{"formula": "Ni (nickel)", "xc": "GGA-PBEsol", "a-axis length [Å]": 3.462, "mass density [g cm⁻³]": 9.397, "⟨dNN⟩ [Å]": 2.448, "avg. distance from Ni to its 12 NNs [Å]": 2.448, "experiment": "a = 3.52 Å (fcc, 298 K), density = 8.9 g/cm³ (fcc, 298 K)"}
{"formula": "Al2C2Mo3Ti", "sg": "P3m1, no. 156", "xc": "GGA-PBEsol", "a-axis length [Å]": 3.002, "c-axis lattice parameter [Å]": 13.43}
{"formula": "CaZrTa2O8", "sg": "C2", "xc": "GGA-PBEsol", "a-axis length [Å]": 6.818, "lattice constant b [Å]": 10.73, "c-axis lattice parameter [Å]": 4.994}
{"formula": "Na4TiP2O9", "sg": "Cmme", "xc": "GGA-PBEsol", "a-axis length [Å]": 7.018, "lattice constant b [Å]": 15.55, "c-axis lattice parameter [Å]": 7.607}
{"formula": "InMg5", "sg": "P-62m, no. 189", "xc": "GGA-PBE", "a-axis length [Å]": 5.556, "c-axis lattice parameter [Å]": 5.153}
{"formula": "ilmenite nickel(II) titanate", "sg": "R-3, no. 148", "xc": "GGA-PBE", "a-axis length [Å]": 5.063, "c-axis lattice parameter [Å]": 13.82, "mass density [g cm⁻³]": 5.020, "⟨dNN⟩ [Å]": 1.915, "avg. distance from Ti to its 6 NNs [Å]": 2.002, "experiment": "a = 5.044, c = 13.819 Å (ilmenite), density = 5 g/cm³ (hexagonal, 298 K)"}
{"formula": "wurtzite cadmium selenide", "xc": "DFT-LDA", "a-axis length [Å]": 4.260, "c-axis lattice parameter [Å]": 6.960, "experiment": "a = 6.05 Å"}
{"formula": "C2MoSi", "sg": "P3m1, no. 156", "xc": "GGA-PBEsol", "a-axis length [Å]": 3.091, "c-axis lattice parameter [Å]": 16.68}
{"formula": "C5Si4Ti", "sg": "R3m, no. 160", "case": "B-for-C substitution (B(C)) (site 2 of 5), 1 of 20 replaced", "xc": "GGA-PBE", "a-axis length [Å]": 3.148, "c-axis lattice parameter [Å]": 39.01, "doped-site bond distance d_avg, averaged over the 4 nearest neighbours [Å]": 1.986, "volume change per atom [%]": 1.130}
{"formula": "S4VW", "sg": "C2/m, no. 12", "xc": "PBE+D3(BJ)", "a-axis length [Å]": 24.21, "lattice constant b [Å]": 3.150, "c-axis lattice parameter [Å]": 5.459, "mass density [g cm⁻³]": 5.944, "⟨dNN⟩ [Å]": 2.359, "β (conventional cell) [degrees]": 103.0}
{"formula": "pyrite-type RuS2", "sg": "Pa-3", "case": "Cl substituting for S, 1 in 32", "xc": "r²SCAN", "a-axis length [Å]": 5.640, "doped-site bond distance d_avg, averaged over the 4 nearest neighbours [Å]": 2.445, "volume change per atom [%]": 0.400}
{"formula": "CNTi2", "sg": "R-3m, no. 166", "case": "O-for-C substitution (O(C)), 1 of 7 replaced", "xc": "GGA-PBEsol", "a-axis length [Å]": 3.001, "c-axis lattice parameter [Å]": 14.72, "doped-site bond distance d_avg, averaged over the 6 nearest neighbours [Å]": 2.189, "volume change per atom [%]": -0.193}
{"formula": "nevskite (bismuth monoselenide)", "sg": "P-3m1, no. 164", "xc": "rev-vdW-DF2", "a-axis length [Å]": 4.245, "c-axis lattice parameter [Å]": 22.98, "experiment": "a = 5.99 Å (298 K)"}
{"formula": "Ge2N4Sn", "sg": "P21/m, no. 11", "xc": "GGA-PBEsol", "a-axis length [Å]": 8.269, "lattice constant b [Å]": 3.190, "c-axis lattice parameter [Å]": 8.338, "mass density [g cm⁻³]": 5.526, "⟨dNN⟩ [Å]": 1.866, "β (conventional cell) [degrees]": 119.0}
{"formula": "GeSiO4", "sg": "I41md", "xc": "GGA-PBEsol", "a-axis length [Å]": 6.096, "c-axis lattice parameter [Å]": 5.576}
{"formula": "ferroelectric lithium tantalate", "sg": "R3c, no. 161", "xc": "r²SCAN", "a-axis length [Å]": 5.137, "c-axis lattice parameter [Å]": 13.80, "experiment": "a = 5.154, c = 13.776 Å (ferroelectric rhombohedral R3c, 300 K, hexagonal setting, neutron powder diffraction)"}